Cu$_2$HgSiTe$_4$ (No. 11) by a learned potential, on a structure that the potential relaxed and DFT didn't → MLIP-relaxed volume (no DFT relaxation) 27.26 Å3/atom, energy of formation ΔE$_f$ from a machine-learned interatomic potential at the geometry optimized with that potential rather than DFT -0.115 eV atom⁻¹, ΔE$_{MLIP}$ vs. competing phases (MLIP-relaxed, not DFT-relaxed) 56 meV/atom
ScHf16Ni31Al16 (I-43m) by a learned potential, on a structure that the potential relaxed and DFT didn't → MLIP-relaxed volume (no DFT relaxation) 14.06 Å3/atom, energy of formation ΔE$_f$ from a machine-learned interatomic potential at the geometry optimized with that potential rather than DFT -0.599 eV atom⁻¹, ΔE$_{MLIP}$ vs. competing phases (MLIP-relaxed, not DFT-relaxed) 49 meV/atom
dititanium monoxide (No. 148) by a learned potential, on a structure that the potential relaxed and DFT didn't → MLIP-relaxed volume (no DFT relaxation) 12.82 Å3/atom, energy of formation ΔE$_f$ from a machine-learned interatomic potential at the geometry optimized with that potential rather than DFT -1.807 eV atom⁻¹, ΔE$_{MLIP}$ vs. competing phases (MLIP-relaxed, not DFT-relaxed) 148 meV/atom
Cs$_4$Sc$_{10}$O$_{17}$ (No. 10) by a learned potential, on a structure that the potential relaxed and DFT didn't → MLIP-relaxed volume (no DFT relaxation) 16.11 Å3/atom, energy of formation ΔE$_f$ from a machine-learned interatomic potential at the geometry optimized with that potential rather than DFT -3.394 eV atom⁻¹, ΔE$_{MLIP}$ vs. competing phases (MLIP-relaxed, not DFT-relaxed) 84 meV/atom
hafnium mononitride (No. 194) by a learned potential, on a structure that the potential relaxed and DFT didn't → MLIP-relaxed volume (no DFT relaxation) 11.77 Å3/atom, energy of formation ΔE$_f$ from a machine-learned interatomic potential at the geometry optimized with that potential rather than DFT -1.748 eV atom⁻¹, ΔE$_{MLIP}$ vs. competing phases (MLIP-relaxed, not DFT-relaxed) 158 meV/atom [experimental value: HfN (Fm-3m): volume 11.53 Å³/atom (diffraction); HfN (cubic, Fm-3m): formation enthalpy -88.24 kcal/mol]
Ti$_7$Mo$_2$N$_{10}$ (No. 186) by a learned potential, on a structure that the potential relaxed and DFT didn't → MLIP-relaxed volume (no DFT relaxation) 9.76 Å3/atom, energy of formation ΔE$_f$ from a machine-learned interatomic potential at the geometry optimized with that potential rather than DFT -1.286 eV atom⁻¹, ΔE$_{MLIP}$ vs. competing phases (MLIP-relaxed, not DFT-relaxed) 151 meV/atom
Cu$_7$Sn$_6$Bi$_2$ (No. 164) by a learned potential, on a structure that the potential relaxed and DFT didn't → MLIP-relaxed volume (no DFT relaxation) 19.84 Å3/atom, energy of formation ΔE$_f$ from a machine-learned interatomic potential at the geometry optimized with that potential rather than DFT -0.002 eV atom⁻¹, ΔE$_{MLIP}$ vs. competing phases (MLIP-relaxed, not DFT-relaxed) 39 meV/atom
La$_4$Ga$_3$Si$_3$BrF (No. 160) by a learned potential, on a structure that the potential relaxed and DFT didn't → MLIP-relaxed volume (no DFT relaxation) 22.81 Å3/atom, energy of formation ΔE$_f$ from a machine-learned interatomic potential at the geometry optimized with that potential rather than DFT -1.294 eV atom⁻¹, ΔE$_{MLIP}$ vs. competing phases (MLIP-relaxed, not DFT-relaxed) 83 meV/atom
Sc$_3$Ge$_2$Te (No. 59) by a learned potential, on a structure that the potential relaxed and DFT didn't → MLIP-relaxed volume (no DFT relaxation) 20.72 Å3/atom, energy of formation ΔE$_f$ from a machine-learned interatomic potential at the geometry optimized with that potential rather than DFT -1.001 eV atom⁻¹, ΔE$_{MLIP}$ vs. competing phases (MLIP-relaxed, not DFT-relaxed) 47 meV/atom
Sc$_2$HfC$_2$Bi$_2$ (No. 166) by a learned potential, on a structure that the potential relaxed and DFT didn't → MLIP-relaxed volume (no DFT relaxation) 19.29 Å3/atom, energy of formation ΔE$_f$ from a machine-learned interatomic potential at the geometry optimized with that potential rather than DFT -0.737 eV atom⁻¹, ΔE$_{MLIP}$ vs. competing phases (MLIP-relaxed, not DFT-relaxed) 33 meV/atom
LiPb$_3$SiS$_4$Br$_3$ (No. 173) by a learned potential, on a structure that the potential relaxed and DFT didn't → MLIP-relaxed volume (no DFT relaxation) 24.68 Å3/atom, energy of formation ΔE$_f$ from a machine-learned interatomic potential at the geometry optimized with that potential rather than DFT -0.925 eV atom⁻¹, ΔE$_{MLIP}$ vs. competing phases (MLIP-relaxed, not DFT-relaxed) -11 meV/atom